Calculated properties

| formula | symmetry | case | theory | remark | result | lab value |
|---|---|---|---|---|---|---|
| Ti₆GaAl₅ | C2/m | neutral point defect Al_Ti (next to 6 Al, 2 Ga and 4 Ti), 36-site supercell | DFT-PBEsol | - | N(E) within ~0.4 eV of EF 0.796 states/eV per atom | - |
| Co₄GeSi₃ | R3 | - | DFT-r2SCAN | - | lattice parameter a 6.254 Å; length of lattice vector c 7.713 Å | - |
| TiTaSi₂(1 0 0) slab | Immm | 3.6 Å thick film | DFT-PBE | - | specific surface energy 2.03 J m⁻² | - |
| stannite Cu2MnSnS4 | I-42m | Cd substituting for Cu, 1 in 8 | HSE03 | - | total spin moment per cell 19.08 μ_B; max. atomic spin moment ms 4.125 μ_B | - |
| MnPTe3 | - | Be substituting for P in a sheet, 1 in 6 | DFT-r2SCAN | doubtful | workfunction 4.79 eV | - |
| SnSi₃(112̄0) slab | P3m1 | d_slab = 8.0 Å, hydrogen termination | DFT-PBE | - | electron affinity (EA) 3.16 eV | - |
| LiHg3 | P63/mmc | - | DFT-r2SCAN | doubtful | N(E) within ~0.4 eV of EF 0.252 states/eV per atom | - |
| ceria (CeO₂) | - | (1 1 1)-oriented surface, 6.3 Å thick film | DFT-PBE | - | IP 6.24 eV | CeO2 (Fm-3m): ionisation energy = 7.7 eV (film, (111) face, photoelectron spectroscopy) |
| AuIn(1 1 0) slab | P4/mmm | 10.7 Å thick film | DFT-PBE | - | N(E) within ~0.2 eV of EF 0.329 states/eV per atom | - |
| rutile MgF2 | P42/mnm | In substituting for Mg, 1 in 8 | LAK | - | total spin moment per cell 1 μ_B; max. atomic spin moment ms 0.459 μ_B | - |
| Ga4PN3 | P-43m | Si substituting for N, 1 in 12 | DFT-PBE | - | lattice parameter a 4.859 Å; average distance from the impurity site to the 4 nearest atoms 2.372 Å; ΔV_atom/V_atom 3.794 % | - |
| In₆As₅P | Cm | - | DFT-PBE | doubtful | Hill shear modulus 21.76 GPa; aggregate Young's modulus Y (VRH) 57.05 GPa; VRH Poisson's ratio 0.310; hardness (Vickers, empirical estimate) 3.286 GPa; polycrystalline longitudinal elastic wave velocity vl 3.898 km s⁻¹; transverse sound velocity vt of the polycrystalline aggregate 2.043 km s⁻¹ | - |
| SnPtS4 | P2/m | - | PBE+D3(BJ) | - | volume 20.1 A^3/atom | - |
| BiSbSe₂Te | R3m | ultrathin sheet, 2L | HSE06@PBE | - | IP 5.51 eV | - |
| alpha-Sn | Fd-3m | (311) surface, 12.0 Å film, hydrogen-capped | DFT-PBE | - | distance between the slab's top and bottom atomic planes, not counting H 10.39 Å; minimum pair distance r_min (H atoms omitted) 2.844 Å | - |
| TiS₂ | P3̄m1 | neutral point defect Tiᵢ, 27-site supercell | PBE+D3(BJ) | - | N(E) within ~0.4 eV of EF 0.398 states/eV per atom | - |
| TiRuO₄ | - | (010) slab, ~13 Å thick ({110} of the parent tetragonal lattice), outermost O replaced by Se | DFT-PBEsol | - | calculated band-gap energy 0.00 eV | - |
| KRbSn₂O₃ | R3̄m | - | DFT-PBE | - | volume 23.7 A^3/atom | - |
| W₂MoN₃ | R32 | - | DFT-PBEsol | - | N(E) within ~0.4 eV of EF 0.534 states/eV per atom | - |
| Ni₂Cu₃(0 0 1) slab | C2/m | 4.0 Å thick film | DFT-PBE | - | workfunction 4.60 eV | - |
| MgZnO₂ | P4/mmm | point defect Cu_Zn, biaxial ε∥ = -1.5% on (001), doping level 1/8 | r²SCAN0 | doubtful | calculated max. energy gap near EF 4.421 eV | MgZnO2 (alloy, P63mc): band gap = 4.5 eV (film) |
| VF₄ | P2₁/c | - | DFT (LDA) | doubtful: it includes the strain energy of another functional's geometry | formation energy from the elements -2.95 eV/atom | formation enthalpy = -1403 kJ/mol |
| MgCd2S3 | P63mc | In substituting for Cd (site 2 of 2), 1 in 12 | DFT-r2SCAN | - | lattice parameter a 4.123 Å; length of lattice vector c 20.17 Å; average distance from the impurity site to the 4 nearest atoms 2.634 Å; ΔV_atom/V_atom 1.008 % | - |
| TiMoN₂ | P6̄m2 | neutral point defect V_Ti, 36-site supercell | DFT-PBE | - | average outward relaxation of the first-neighbor shell around the defect 0.084 Å; maximum host-atom displacement 0.086 Å | - |
| Mg₃ZnO₄ | R3̄m | neutral point defect V_O (next to 3 Mg and 3 Zn), 32-site supercell | HSE06+D3(BJ) | - | calculated max. energy gap near EF 2.976 eV; calculated occupied-unoccupied gap 2.976 eV | - |
| MgCdZn2S4 | P3m1 | under +1.5% of biaxial strain in the (0001) plane | HSE06@PBE | - | calculated max. energy gap near EF 2.737 eV; calculated occupied-unoccupied gap 2.737 eV | - |
| Sn3SiC4 | P-43m | - | HSE06@PBE | - | calculated band-gap energy 2.43 eV | - |
| Mg2SiO4 | Fd-3m | neutral Mg vacancy, 56-atom cell | r²SCAN+rVV10 | - | total spin moment per cell 2 μ_B; max. atomic spin moment ms 0.200 μ_B | - |
| orthorhombic PtGe(1 0 0) slab | - | 11.5 Å thick film | DFT-PBEsol | - | specific surface energy 1.55 J m⁻² | - |
| LaPd2Ge2 | I4/mmm | (100) surface, 6.5 Å film | DFT-PBEsol | - | N(E) within ~0.2 eV of EF 0.861 states/eV per atom | - |
| Hf₂ZrS₄Se₂ | C2/m | - | PBE+D3(BJ) | doubtful | average electronic part of the relative permittivity 10.76; direction-averaged n(0) 3.280 | - |
| CuPt-ordered GaInSb₂ | R3m | - | DFT (LDA) | - | lattice parameter a 4.418 Å; length of lattice vector c 21.72 Å; mass density 5.808 g/cm³; mean nearest-neighbor separation 2.665 Å; average distance from In to its 4 nearest neighbors 2.758 Å | - |